DFT results

crystal  space group  functional  average volume per atom [Å3/atom]  expt.
Ca₆GaPd₂  #71  r2SCAN  28.6  -
FeGa₁₀La₂  #139  r2SCAN  19.3  -
MgHf2FeIr2Al2  P-4m2  r2SCAN  15.7  -
C₉H₇NO₄  #4  r2SCAN+rVV10  9.3  volume 9.94 Å³/atom (130 K, diffraction)
AuCuSe₄Sn₂  #42  r2SCAN+rVV10  24.5  -
Ba₃Ce₂P₆U  #12  r2SCAN+rVV10  28.6  -
Ag₂InMg  #194  r2SCAN  20.1  -
DyMgPd  #189  r2SCAN  21.4  -
C₂Ge₂TiV₃  #156  r2SCAN  12.1  -
As₂CsSe₄  #2  r2SCAN+rVV10  28.8  -
Al₆Ge₄PtY₂  #166  r2SCAN  19.9  -
As₂K₃LiO₇  #20  r2SCAN  15.7  -
Br₆CsGeY  #149  r2SCAN+rVV10  39.7  -
Ag₂Se₃Sn  #36  r2SCAN+rVV10  27.4  -
RbAgCmTe3  Cmcm  r2SCAN+rVV10  33.8  -
Ga₁₂PdY₄  #229  r2SCAN  18.6  -
BaS₂Y  #160  r2SCAN+rVV10  25.8  -
AsCuS₄Sn  #74  r2SCAN  20.2  -
Cl₆CsIn₂Pu  #5  r2SCAN+U  38.1  -
Co₃Ni₂Pd₂  #12  r2SCAN  12.2  -
GaMnPSr  #129  r2SCAN+rVV10  22.0  -
In₂ScY₂  #71  r2SCAN  27.7  -
AlCMnMo  #164  r2SCAN  12.3  -
IrLaPRhSn  #129  r2SCAN  19.6  -
CoGe₂Tb₂  #12  r2SCAN  19.9  -
potassium pentazolate (KN₅)  #62  r2SCAN  15.3  -
Br₄Cl₂Cs₂Mn  #139  r2SCAN+U+rVV10  31.4  -
Fe₁₃Si₂  #2  r2SCAN  11.5  -
quicklime (CaO)  #63  r2SCAN  14.9  CaO (Fm-3m): volume 13.94 Å³/atom (298 K, diffraction)
Fe₂OPt  #5  r2SCAN  13.6  -
Li2MgMnBr6  R3  r2SCAN+U  24.4  -
Mg₄O₅V  #87  r2SCAN+U  9.5  -